DFT results

Crystal  Space group  Case  Functional  Remark  Result  experiment
trigonal C2HfSi  P3m1  -  GGA-PBEsol  -  formation energy from the elements -0.09 eV atom⁻¹  -
rhombohedral LiMoN2  R3m  +2% biaxial strain in (10-10), no Poisson relaxation  SevenNet-l3i5 (machine-learned potential)  -  strain-induced change in total energy 6.539 meV per atom; average in-plane stress (tensile positive) 5.139 GPa  -
cubic Cd3Se4Zn  P-43m  -  r²SCAN  -  calculated minimum direct band gap 1.171 eV  -
4H-zinc(II) sulfide  P6_3mc  -  WC  doubtful: it includes the strain energy of another functional's geometry  energy per atom referenced to form 1 in space group R3m -0.12 meV per atom  -
rhombohedral NaBiO3 (sodium bismuthate(V))  R3c  initial space group Cc  r²SCAN  -  E − E(R-3c) -6.98 meV per atom  -
hexagonal MoReS2Te2  P-6m2  -  r²SCAN+D3(BJ)-ATM+SOC  -  density of electronic states g(E) within roughly 0.2 eV on either side of the Fermi level 0.299 states/eV per atom  -
rutile TiO2  P42/mnm  -  GGA-PBEsol  doubtful  minimum optical phonon frequency ω_min at the Γ point (imaginary modes negative) 83.08 cm⁻¹  -
rhombohedral N5NbZr4  R-3m  -  MACE-MPA-0 (machine-learned potential)  without LO-TO splitting  highest-frequency Γ mode without LO–TO splitting 473 cm⁻¹  -
monoclinic AlGa4N6Y  Cm  -  GGA-PBE  -  lattice parameter a 5.737 angstrom; lattice constant b 9.928 angstrom; lattice parameter c 5.267 angstrom; crystallographic density D_x 5.302 g/cm^3; mean NN distance 1.957 angstrom; β angle of the conventional unit cell 90.15 deg  -
orthorhombic Pt3Sb2Zn3  Pmm2  -  WC  -  density of electronic states g(E) within roughly 0.2 eV on either side of the Fermi level 0.391 states/eV per atom  -
monoclinic BeInN  P2_1/c  -  GGA-PBEsol  -  minimum optical phonon frequency ω_min at the Γ point (imaginary modes negative) 48.89 cm⁻¹  -
MoSe4Ta  -  2D slab, +2% in-plane uniaxial strain perpendicular to the shortest lattice vector, other dimensions fixed  LDA  -  work function Φ 5.70 eV  -
InGa3Al2N6  P-4m2  +3% biaxial strain in the (001) plane  MACE-MPA-0 (machine-learned potential)  -  volume 12.2 Å3/atom  -
orthorhombic AuCoNbY  Amm2  P = 6 GPa  GGA-PBEsol  doubtful: the average over energy may be far from the value at the Fermi level itself, and can even change the other way  density of electronic states g(E) within roughly 0.2 eV on either side of the Fermi level 0.529 states/eV per atom  -
rock-salt AgCl  Fm-3m  on the lattice of NaCl  HSE06@PBE  -  calculated minimum direct band gap 4.009 eV  unstrained AgCl (Fm-3m): smallest direct gap = 5.1 eV (roughly, at an unstated temperature, from the absorption edge)
MnFe  P4/mmm  -  GGA-PBEsol  doubtful  lattice parameter a 2.425 angstrom; lattice parameter c 3.429 angstrom; crystallographic density D_x 9.125 g/cm^3; mean NN distance 2.425 angstrom; minimum first-shell distance around Mn 2.425 angstrom; longest Mn bond length in the first coordination shell 2.425 angstrom  -